Simulation summary

GGA-PBEsol predicts that TiVZn4 [F-43m, #216] (remark: not the ground state) has a density of states within about 0.2 eV of the Fermi energy of 0.959 states/eV per atom, a spin polarization ratio near the Fermi energy of -52.70 % and a max. atomic spin moment ms of 1.657 Bohr magnetons.
r²SCAN gives In5N2P2Sb [R3m, #160] a formation energy per atom of 0.0 eV/atom.
HSE gives TiAu2 [I4/mmm, #139] (-2.4% biaxial strain in the (100) plane) a V/N of 17 Å³ per atom. Measurements on unstrained TiAu2 (I4/mmm) find a volume of 16.74 Å³/atom (diffraction).
r²SCAN predicts that Mg2ZnCdSe4 [Cm, #8] has a unit-cell edge length a of 13.92 angstrom, a b-axis lattice constant of 4.183 angstrom, a length of lattice vector c of 7.249 angstrom, a density of 4.333 g/cc, a mean NN distance of 2.524 angstrom and a β (conventional cell) of 100.0 °.
r2SCAN+D3(BJ)-ATM predicts that Cs6OPo2 [P-3m1] has an electron effective mass m* of 0.30 m_0.
r²SCAN predicts that Ca3S2Te [P-3m1, #164] (-2.25% biaxial strain in the (0001) plane, other dimensions held) (remark: without LO-TO splitting) has a top zone-centre optical mode of 312 cm^-1.
optB88-vdW predicts that LaNiON [Pmmm, #47] has a density of states within about 0.4 eV of the Fermi energy of 0.583 states/eV per atom.
r²SCAN predicts that ordered Ga0.25Al0.75N [P-4m2, #115] (-1% biaxial strain in the (100) plane) has a V/N of 11 Å³ per atom.
HSE predicts that Ti4MoWAl6 [C2/m, #12] (+1.6% uniaxial strain along [010]) has a V/N of 16 Å³ per atom.
HISS gives ordered In2.5Ga0.5S4 [I-4, #82] (at 4 GPa) a calculated band-gap energy of 0.0 eV.
GGA-PBEsol predicts that Sc3ZrCu2 [P4/mmm, #123] has a density of states within about 0.2 eV of the Fermi energy of 0.886 states/eV per atom, a GH of 44.03 GPa, a VRH-averaged elastic modulus E of 113.2 GPa, an elastic stiffness c11 of 140.9 GPa, an elastic stiffness c12 of 59.55 GPa and an elastic stiffness c13 of 65.39 GPa.
BEEF-vdW predicts that Cd2HgAsI3 [Pm, #6] has a hole effective mass mh* harmonically averaged over directions of 0.560 m_0.
GLLB-SC predicts that ordered Cd0.5Zn0.5Te [Cm, #8] has a calculated band-gap energy of 1.5 eV.
r²SCAN gives CsPOBrCl3 [P1, #1] a density of 2.946 g/cc, a mean NN distance of 2.147 angstrom, a unit-cell edge length a of 5.869 angstrom, a b-axis lattice constant of 5.979 angstrom, a length of lattice vector c of 6.692 angstrom and an avg. 1NN shell distance (P site) of 1.474 angstrom.
GGA-PBEsol gives Hf2ZrCu [P4/mmm, #123] a lowest zone-center optical phonon frequency (negative if imaginary) of 79.53 cm^-1, a phonon resistivity ρph perpendicular to c at T = 300 K of 34.12 μΩ cm, a 300 K lattice-scattering resistivity along c of 69.79 μΩ cm, an electron-phonon coupling constant λ of 0.422 and an electronic mean free path ℓ at 300 K of 4.008 nm.
r²SCAN predicts that ordered SnSe1.5S0.5 [C2, #5] has a V/N of 32 Å³ per atom.